Computed values

HfFe6Ge6-type LuMn₆Sn₆ was studied in GGA-PBE, where its cell parameter a equals 5.434 Å and its lattice parameter c equals 8.960 Å. When it is measured, a = 5.507, c = 8.994 Å.
Within BEEF-vdW, Sb4S3Se2Te (space group P3m1) (-0.75% uniaxial strain along [1-100]) is found to have a volume per atom of 29.1 A^3/atom.
Within r²SCAN, the Mn-Fe-Al compound Mn₂FeAl₃ (space group P4/mmm) ((001) in-plane biaxial strain of -2%) is found to have an electronic DOS in a window of about ±0.4 eV centered on the Fermi energy of 0.659 states/eV per atom, a spin polarisation in the vicinity of the Fermi level of -18.90 % and a largest local magnetic moment (spin contribution) of 2.471 Bohr magnetons.
Within r²SCAN, Ca₃MgZn₂N₂P₂ (space group Pm) is found to have a mean bond length between the P site and its 2 nearest neighbours of 2.317 Å.
Within SCC-DFTB+LJ (tight binding), C₂₂H₁₄N₂O₂S (space group C2/c) (remark: doubtful) is found to have an electron effective mass m* of 8.21 m₀.
the Ni-Ru-Cu compound NiRuCu₃ (space group Imm2) was studied in GGA-PBEsol, where its volume per atom equals 11.6 A^3/atom.
Within MACE-MPA-0 (machine-learned potential), Hf₂Pt₂Co₂ZnGa (space group P4̄m2) is found to have a volume per atom of 15.1 A^3/atom.
Sc2TiVO6 (space group R3) was studied in r²SCAN (remark: not the ground state), where its net magnetic moment μ equals 0.30 μB/atom.
the Nb-Cu-Al compound NbCu₂Al (space group Fm3̄m) was studied in HSE, where its ΔH_f equals -0.05 eV atom⁻¹.
Within PET-OMAD-S (machine-learned potential), KLaSn₂O₆ (potassium lanthanum tin oxide) (space group P4/mmm) is found to have a volume per atom of 13.5 A^3/atom.
Within vdW-DF, Lu2NiIrAl4 (space group Amm2) is found to have an electronic DOS in a window of about ±0.2 eV centered on the Fermi energy of 0.525 states/eV per atom.
CaLaIrZn (space group Amm2) (-0.75% uniaxial strain along [001]) was studied in HSE, where its electronic DOS in a window of about ±0.2 eV centered on the Fermi energy equals 0.513 states/eV per atom, its mean Fermi speed equals 4.208 10⁵ m/s, its energy relative to the unstrained structure equals 0.225 meV per atom and its axial stress under uniaxial loading (tensile positive) equals -0.410 GPa.